DFT results

In0.633Y0.367N [P63mc], random-alloy phase by DFT-r2SCAN => E_f -0.69 eV/atom
potassium uranium bromide KUBr6 [Cc] by r2SCAN+rVV10 => E_f -1.58 eV/atom
Ba2PtIn intermetallic [Cm] by r2SCAN+rVV10 => E_f -0.62 eV/atom
Ni5O4(AsO4)2 [C2/m] by DFT-r2SCAN => E_f -1.15 eV/atom
V6O11 [P-1] by r2SCAN+U => E_f -2.49 eV/atom; vs lab value: formation enthalpy -4099 kJ/mol (powder, 298.15 K, combustion calorimetry)
(Sc0.35In0.65)2Si2O7 [C2/m], random-alloy phase by DFT-r2SCAN => E_f -2.83 eV/atom
titanium iron silicide Ti2FeSi2 [C2/m] by DFT-r2SCAN => E_f -0.65 eV/atom
niobium vanadium sulfide Nb3VS6 [P6322] by DFT-r2SCAN => E_f -1.41 eV/atom
In2TeO6 [P321] by DFT-r2SCAN => E_f -1.58 eV/atom
HfTeSe [C2/m] by r2SCAN+rVV10 => E_f -1.26 eV/atom
Y0.9In0.1TaO4 [P2/c], random-alloy phase by DFT-r2SCAN => E_f -3.46 eV/atom
Hf3GeSi [P4/mbm], random-alloy phase by DFT-r2SCAN => E_f -0.80 eV/atom
Mg2NF [I41/amd] by DFT-r2SCAN => E_f -2.02 eV/atom
4H-AlN [P63mc] by DFT-r2SCAN => E_f -1.62 eV/atom; vs lab value: AlN (hexagonal, P63mc): formation enthalpy -318 kJ/mol (298 K)
Cd0.625Zn0.375GeP2 [I-42d], random-alloy phase by DFT-r2SCAN => E_f -0.20 eV/atom
ordered Cd0.25Zn0.75Se [P-43m] by DFT-r2SCAN => E_f -0.81 eV/atom
Sn0.929Hf0.071O2 [P42/mnm], random alloy by DFT-r2SCAN => E_f -2.00 eV/atom
PdSiSn (Sn fraction 0.25) [Pnma], random-alloy phase by DFT-r2SCAN => E_f -0.47 eV/atom
CdSn0.75Si0.25As2 [I-42d], random alloy by r2SCAN+rVV10 => E_f -0.17 eV/atom
sarcopside-type Ni3(PO4)2 [P21/c] by r2SCAN+U => E_f -2.00 eV/atom
Zr(Ge0.25Si0.75)2 [Cmcm], random-alloy phase by DFT-r2SCAN => E_f -0.64 eV/atom
InPAs (As fraction 0.378) [F-43m], random-alloy phase by r2SCAN+rVV10 => E_f -0.35 eV/atom
Zr5Pt1.5Ir1.5 [P63/mcm], random-alloy phase by DFT-r2SCAN => E_f -0.86 eV/atom
Zn0.5Fe0.5V2O4 [I41/a], random alloy by r2SCAN+U => E_f -2.29 eV/atom